DFT results

- AuCl [Cmme, #67]: rVV10 volume 25.2 Å³ per atom
- W4TiTa3 [P4/mmm, #123]: LDA ΔH_f -0.07 eV/atom
- CuNiIr [P3m1, #156], using the CoNiCu cell parameters: HSE06 density of states N(E) averaged over approximately E_F ± 0.2 eV 0.364 states/eV per atom, near-E_F spin polarization 6.36 %, largest local spin magnetic moment μ_spin 1.028 μB
- HfPbO3 [C2/m, #12]: N12 volume 14.9 Å³ per atom; vs measured: HfPbO3 (Pbam): volume 14.10 Å³/atom (100 K, diffraction)
- Zn2MgSeTe2 [P3m1, #156]: PBEsol wavenumber of the lowest-lying optical phonon at the Brillouin zone centre (negative if imaginary) 35.39 cm-1
- IrCoLaGe2 [I-4m2, #119]: PBEsol B_0 135 GPa
- AlGa2PSb2 [I-4m2, #119], using the Ga2AlAsSb2 cell parameters: PET-OMat-S (machine-learned potential) wavenumber of the lowest-lying optical phonon at the Brillouin zone centre (negative if imaginary) 15.10 cm-1
- Ni2Mo3Ta [Fmm2, #42]: HSE06 elastic-constant Debye temperature T_D 449.0 K
- ZrNb3C3 [R3m], at 3 GPa: PBEsol volume 12.5 Å³ per atom
- BiAlO4 [Cmmm, #65]: LAK ΔH_f -1.86 eV/atom
- MgHg4S4Se [R3m]: PET-OMAD-S (machine-learned potential) (remark: without LO-TO splitting) highest optical phonon frequency at Γ 349 cm-1
- MoAs2 [C2/m], at 20 GPa: r²SCAN longest Mo bond length in the first coordination shell 3.179 angstrom, change in cell volume -10.01 %
- NiRh2ZnC [P4/mmm, #123]: SCAN+rVV10 volume 11.8 Å³ per atom
- ordered NaGaSe1.5Te0.5 [C2, #5], using the Ag2Ga2Se3Te cell parameters: PBEsol (remark: without LO-TO splitting) highest optical phonon frequency at Γ 258 cm-1
- GaCuMn [P63/mmc, #194], ε_biax = +0.8% in the (11-20) plane: PBEsol volume 12.8 Å³ per atom
- HfTiVN3 [Imm2]: r²SCAN volume 10.0 Å³ per atom
- SnAuPdZr [F-43m, #216], using the ZrPdCuSn cell parameters: r²SCAN mean NN distance 2.818 angstrom, ⟨d⟩ from the Au site to its 8 NNs 2.818 angstrom
- GdFe2 [Fd-3m]: HSEsol (remark: not the ground state) density of states N(E) averaged over approximately E_F ± 0.2 eV 0.657 states/eV per atom, near-E_F spin polarization -51.04 %, largest local spin magnetic moment μ_spin 6.546 μB
- HfS2 [P21/c]: PBEsol (remark: without LO-TO splitting) highest optical phonon frequency at Γ 401 cm-1; vs measured: HfS2 (1T, P-3m1): highest zone-centre phonon 340.2 cm⁻¹ (300 K, Raman scattering)
- Hf3FeMn2Sb6 [P-31m, #162]: r²SCAN volume 23.0 Å³ per atom
- Ir3Hf [Pm-3m, #221]: PBEsol volume 15.1 Å³ per atom; vs measured: volume 15.13 Å³/atom (diffraction)
- SnInAg2Sb2 [R3m, #160], -1.5% strain applied along the [0001] axis: AM05 calculated band gap 0.00 eV
- Rb2Ag2ThO4 [C2/m]: DD-r2SCANH calculated band gap 4.35 eV
- ordered In0.5Al0.5As0.25P0.75 [P3m1, #156]: HSE06 ΔH_f -0.48 eV/atom